Computed values

- hexagonal niobium diboride, Pt dopant on a Nb site, 1 in 8: DFT-PBEsol D(E) averaged from about 0.4 eV below to about 0.4 eV above EF 0.309 states/eV per atom
- eta-Cu2OTi4, B dopant on an O site, 1 in 4: DFT (r2SCAN) D(E) averaged from about 0.4 eV below to about 0.4 eV above EF 0.614 states/eV per atom, spin polarization ratio near the Fermi energy -6.96 %, total spin magnetic moment of the cell 9.651 μ_B, max. atomic spin moment ms 0.461 μ_B
- rhombohedral perovskite LaNiO3: DFT (LDA) D(E) averaged from about 0.4 eV below to about 0.4 eV above EF 0.485 states/eV per atom
- MoNbS6Ti, nanosheet: SCAN (remark: doubtful: the average over energy may be far from the value at the Fermi level itself, and can even change the other way) D(E) averaged from about 0.4 eV below to about 0.4 eV above EF 0.599 states/eV per atom
- O4V2Zn [I4_1/amd]: DFT (r2SCAN) (remark: doubtful: the run may have ended in a false, metastable or unconverged electronic or spin state) D(E) averaged from about 0.4 eV below to about 0.4 eV above EF 0.448 states/eV per atom, max. atomic spin moment ms 1.554 μ_B; vs experiment: ordered moment 0.65 μB (for V, 1.8 K, neutron powder diffraction)
- Ti3Nb13 [Amm2], Sc substituting for Ti (next to 12 Nb and 2 Ti), 1 in 6: hybrid DFT (HSE06) D(E) averaged from about 0.4 eV below to about 0.4 eV above EF 1.153 states/eV per atom
- AuCu6Sn5 [P-6m2], Mn substituting for Cu (site 1 of 3), 1 in 18: DFT (r2SCAN) D(E) averaged from about 0.4 eV below to about 0.4 eV above EF 0.365 states/eV per atom, spin polarization ratio near the Fermi energy -5.49 %, total spin magnetic moment of the cell 3.59 μ_B, max. atomic spin moment ms 3.616 μ_B
- CaFe4Si4Zr [P4/mmm], neutral missing Zr atom, 40-atom cell: DFT (r2SCAN) (remark: doubtful: it relaxed to a cell whose proportions differ from the given one's by over 8%) D(E) averaged from about 0.4 eV below to about 0.4 eV above EF 0.494 states/eV per atom, spin polarization ratio near the Fermi energy 8.74 %, total spin magnetic moment of the cell 37.06 μ_B, max. atomic spin moment ms 2.486 μ_B
- CoHfMnNb [F-43m], neutral missing Mn atom, 32-atom cell: TM D(E) averaged from about 0.4 eV below to about 0.4 eV above EF 0.624 states/eV per atom, spin polarization ratio near the Fermi energy 43.83 %, total spin magnetic moment of the cell 7.736 μ_B, max. atomic spin moment ms 1.241 μ_B
- Nb2Mo3S7Se3 [Cm]: rVV10 D(E) averaged from about 0.4 eV below to about 0.4 eV above EF 0.297 states/eV per atom
- ordered Ge0.125Si0.875 [R-3m], Sb dopant on a Si site (next to 6 Si), 1 in 28: optB88-vdW D(E) averaged from about 0.4 eV below to about 0.4 eV above EF 0.455 states/eV per atom
- Cu2LaY [Fm-3m], Au dopant on a Cu site, 1 in 16: AM05 D(E) averaged from about 0.4 eV below to about 0.4 eV above EF 0.905 states/eV per atom
- C4Ta3Ti5 [Cm]: DFT (r2SCAN) D(E) averaged from about 0.4 eV below to about 0.4 eV above EF 0.583 states/eV per atom
- Ta4CuGa [I422], neutral Ta vacancy, 24-atom cell: hybrid DFT (HSE06) D(E) averaged from about 0.4 eV below to about 0.4 eV above EF 0.581 states/eV per atom
- AlGeY [I4/mmm]: mTASK D(E) averaged from about 0.4 eV below to about 0.4 eV above EF 0.320 states/eV per atom
- Mo3Si2V3 [R32]: BEEF-vdW D(E) averaged from about 0.4 eV below to about 0.4 eV above EF 0.543 states/eV per atom